DFT results

crystal  symmetry  case  theory  remark  result  experimental value
CuAu-ordered GaAlN2  P-4m2  -  DFT-PBEsol  -  computed band gap E_g 2.78 eV  -
GeSi5N8  Pm  -1.6% biaxial strain in the (001) plane  GFN1-xTB (tight binding)  -  computed minimum direct energy gap 4.182 eV  -
Ga₄AlN₅  I4̄m2  -  DFT (LDA)  -  conduction-band effective mass 0.21 m₀  -
Al₂AsSb  P3m1  biaxially strained by -1% in the (0001) plane  PET-OMat-S (machine-learned potential)  -  mean atomic volume 26.4 Å³ per atom  -
SnSi₃C₂Ge₂  Cm  under uniaxial strain of +2% in the [001] direction, other dimensions fixed  SevenNet-l3i5 (machine-learned potential)  doubtful: it relaxed to a cell whose proportions differ from the given one's by over 8%  E(ε) − E(0) 3.587 meV atom⁻¹; uniaxial tensile stress (negative in compression) 3.318 GPa  -
Si2C  P3m1  at 2 GPa  DFT-PBEsol  -  DOS near E_F (about ±0.4 eV) 0.153 states/eV per atom  -
SiGe  P6₃/mmc  -  SCAN  -  formation energy 0.45 eV atom⁻¹  -
TaMo₃S₈  Pmm2  [001] axis strained uniaxially by -2.4%  DFT (LDA)  -  DOS near E_F (about ±0.4 eV) 0.234 states/eV per atom  -
PrNi2Sb2  I4/mmm  -  DFT-PBE  not the ground state  mean atomic volume 20.6 Å³ per atom  -
Pb₄SSeTe₂  Pm  -  DFT (LDA)  -  mean atomic volume 29.7 Å³ per atom  -
AlB₂  P6/mmm  -  PET-OMAD-S (machine-learned potential)  -  G_H 104.8 GPa; Hill-averaged Young's modulus 264.6 GPa; c11 564.4 GPa; c12 97.27 GPa; c13 -0.44 GPa; c33 394.0 GPa  Young's modulus 500 GPa (single crystal, platelets, tensile, in platelet plane)
FeCoB₂  P2₁/m  biaxially strained by +1.2% in the (010) plane  DFT-PBEsol  -  net magnetic moment μ 0.00 μB per atom  -
Sn₅Se₄Te  C2/m  pressurized to 0.5 GPa  DFT-r2SCAN  -  mean atomic volume 28.0 Å³ per atom  -
brookite TiO₂  Pbca  biaxially strained by +2.4% in the (001) plane  DFT (LDA)  -  E(ε) − E(0) 11.85 meV atom⁻¹; average in-plane stress (tensile positive) 7.485 GPa  -
WGeSi  Cm  -  MACE-MPA-0 (machine-learned potential)  -  mean atomic volume 14.4 Å³ per atom  -
NbMoCN  P3m1  P3m1 ordering, 62% unlike pairs  SevenNet-l3i5 (machine-learned potential)  -  bulk modulus K 299 GPa  -
B2 AlRu  -  under uniaxial strain of -3% in the [111] direction, other dimensions fixed  DFT-PBE  -  computed band gap E_g 0.00 eV  unstrained AlRu (Pm-3m): band gap 0 eV (metallic, no gap)
In₂Ga₃N₅  C2  -  DFT-PBEsol  -  shortest Ga nearest-neighbour distance 1.949 Å; first-shell Ga bond distance (max.) 1.971 Å  -
GdCuInO₄  I4mm  -  TPSS  -  maximum site-projected spin moment 6.690 μ_B  -
ScGe₂GaTe₅  P3m1  -  r²SCAN+rVV10  -  computed band gap E_g 0.00 eV  -
Ni  Fm3̄m  -  MEAM (force field)  -  G_H 93.11 GPa; Hill-averaged Young's modulus 239.8 GPa; c11 261.7 GPa; c12 151.1 GPa; c44 132.0 GPa  shear modulus 76 GPa (typical value), Young's modulus 207 GPa (bulk), C11 245 GPa (fcc), C12 147 GPa (cubic, single crystal, 298 K), C44 118.5 GPa (single crystal, 298 K, demagnetised)
δ′-NbN  P63/mmc  -  MACE-MPA-0 (machine-learned potential)  -  mean atomic volume 10.9 Å³ per atom  volume 10.55 Å³/atom (diffraction)
Hf₂ZrTiSi₄  Pm  biaxially strained by +0.8% in the (010) plane  DFT-PBE  -  DOS near E_F (about ±0.2 eV) 0.277 states/eV per atom; E(ε) − E(0) 1.814 meV atom⁻¹; average in-plane stress (tensile positive) 2.100 GPa  -
Na₂AuP  Cmcm  -  HSE06@PBE  -  computed band gap E_g 0.81 eV  -